r2SCAN meta-GGA run on ordered BaS0.25Se0.75 [Cmmm, #65], ε_biax = -1.2% in the (100) plane finished: frequency of the lowest Γ-point optical mode (negative values denote imaginary frequencies) = 53.98 cm-1, average ε∞ = 4.701, n_avg (long-wavelength limit, mean over directions) = 2.168
vdW-DF2 run on PtAg3 [Pm-3m], +2% uniaxial strain along [001], other dimensions held finished: frequency of the lowest Γ-point optical mode (negative values denote imaginary frequencies) = 79.19 cm-1
r2SCAN meta-GGA run on Y2LuInO [P4/mmm, #123] (remark: doubtful) finished: EPC constant λ = 0.657
GAM run on MgZnSe2 [R3m] finished: Debye temperature ΘD from the average sound velocity = 253.9 K
vdW-DF run on GeHfO4 [Cmmm, #65] finished: frequency of the lowest Γ-point optical mode (negative values denote imaginary frequencies) = 127.1 cm-1
HSE06 hybrid DFT run on defect chalcopyrite magnesium gallium selenide, constrained to the MgAl2Se4 lattice finished: calculated direct gap Eg,dir = 2.923 eV [lab value: unstrained MgGa2Se4 (defect chalcopyrite-like, tetragonal, I-4): band gap = 2.96 eV (powder, 300 K, UV-Vis-NIR diffuse reflectance)]
PET-OMAD-S (machine-learned potential) run on PdInAgCu [P4mm, #99] (remark: doubtful: the cell is unstable against strain in DFT) finished: elastic stiffness coefficient c11 = 107.2 GPa, elastic stiffness coefficient c12 = 126.3 GPa, elastic stiffness coefficient c13 = 110.2 GPa, elastic stiffness coefficient c33 = 156.8 GPa, elastic stiffness coefficient c44 = 40.69 GPa
DD-r2SCANH run on MgS [F-43m] finished: calculated energy gap = 5.69 eV
TPSS run on Zr2C [R-3m] finished: calculated energy gap = 0.00 eV
PET-OMat-S (machine-learned potential) run on ordered Sn0.5Ge0.5 [P-6m2, #187] finished: V/N = 30.3 Å³ per atom
r2SCAN meta-GGA run on ordered Mg0.5Zn0.5O [P3m1, #156], ε_biax = -1% in the (0001) plane finished: V/N = 11.7 Å³ per atom
r2SCAN+D3(BJ)-ATM run on Mg2Cu3Bi [R-3m, #166] finished: density of states N(E) averaged over approximately EF ± 0.2 eV = 0.340 states/eV per atom